Calculated properties

Task: estimate the r2SCAN-L result for Cs2PbZn2S4 (C2/m, no. 12).
Answer: calculated band gap 1.81 eV

Task: estimate the r2SCAN meta-GGA result for LaZnAlGaSn (P4mm, no. 99).
Answer: calculated band gap 0.00 eV

Task: estimate the SG4 result for UWN4 (P4/mmm, no. 123) ((001) biaxial strain, ε = +1.5%).
Answer: calculated band gap 0.00 eV

Q: What does DFT-LDA give for NbWGe2Si2 (C2/m, no. 12) (at a pressure of 5 GPa)?
A: The calculated band gap is 0.00 eV.

Task: estimate the r2SCAN meta-GGA result for Ni5Cu (P-6m2, no. 187) ((0001) biaxial strain, ε = -0.75%).
Answer: calculated band gap 0.00 eV

Task: estimate the HSE06 hybrid DFT result for Pb4CdS2Te3 (Cm) (at 2 GPa).
Answer: calculated band gap 0.84 eV

Q: What does r2SCAN meta-GGA give for ordered Ga2Si0.75Ge0.25O (C2, no. 5) ((100) biaxial strain, ε = +1.5%)?
A: The calculated band gap is 0.00 eV.

Task: estimate the DFT (PBEsol) result for Cu3AgPb2Te6 (P1, no. 1) (+1.5% uniaxial strain parallel to [001]).
Answer: calculated band gap 0.00 eV

Task: estimate the DD-RSH-CAM result for C4H4Br2 (P-1, no. 2) (in the unit cell of C4H4I2).
Answer: calculated band gap 5.84 eV

Q: What does N12 give for Au5Co (Cmmm, no. 65) (nonmagnetic calculation)?
A: The calculated band gap is 0.00 eV.

Task: estimate the HSE06 hybrid DFT result for Mo4AuGeC2 (P-6m2, no. 187).
Answer: calculated band gap 0.00 eV

Q: What does HSE06 hybrid DFT give for zinc tin antimonide (ZnSnSb2) (I-42d, no. 122) (ε = +3% along [100], all other strain components zero)?
A: The calculated band gap is 0.28 eV.
In the lab, unstrained ZnSnSb2 (I-42d) shows a band gap of 0.4 eV.

Q: What does DFT (PBEsol) give for V8Zn (I4/mmm, no. 139)?
A: The calculated band gap is 0.00 eV.

Q: What does mTASK give for UBi2O6 (P-3m1, no. 164)?
A: The calculated band gap is 1.84 eV.

Task: estimate the HSE06 hybrid DFT result for ordered Hf0.75Ti0.25O2 (Cmmm, no. 65) (in the unit cell of Hf3ZrO8).
Answer: calculated band gap 3.09 eV

Task: estimate the HSE06 hybrid DFT result for zinc antimonate (ZnSb2O6) (C2/m, no. 12) (at a pressure of 10 GPa).
Answer: calculated band gap 2.69 eV
Measurements on ZnSb2O6 (P42/mnm) at ambient pressure find a band gap of 3.31 eV (single crystal, 295 K, UV-vis absorption edge).

Q: What does mBEEF give for ZrSn3S5Te3 (P3m1, no. 156)?
A: The calculated band gap is 0.00 eV.

Task: estimate the DFT-LDA result for W2VS4Te2 (P3m1, no. 156).
Answer: calculated band gap 0.00 eV

Q: What does rSCAN give for LaPt3 (Pm-3m, no. 221)?
A: The calculated band gap is 0.00 eV.

Task: estimate the AM05 result for In3Sb2As (I4/mmm) (+1.6% uniaxial strain along [110], other dimensions held).
Answer: calculated band gap 0.00 eV

Q: What does HSE06 hybrid DFT give for ZrSnSi2O8 (I-4) (-3% biaxial strain in the (001) plane)?
A: The calculated band gap is 5.13 eV.

Q: What does HSE06 hybrid DFT give for Ba2Sc2O5 (P4/mmm, no. 123)?
A: The calculated band gap is 2.98 eV.

Task: estimate the r2SCAN0 result for rhombohedral lanthanum aluminium oxide (applied [1-100]–[11-20] shear of +2.4%).
Answer: calculated band gap 6.29 eV
Experiment gives unstrained LaAlO3 (R-3c) a band gap of 5.6 eV (single crystal, optical measurement).

Q: What does DFT (PBEsol) give for ordered Ti0.5Zr0.5O2 (C2/m, no. 12) (+1.5% uniaxial strain parallel to [001])?
A: The calculated band gap is 3.13 eV.
As measured, unstrained Ti0.5Zr0.5O2 (alloy, Pbcn) has a band gap of 3.65 eV (diffuse reflectance at room temperature).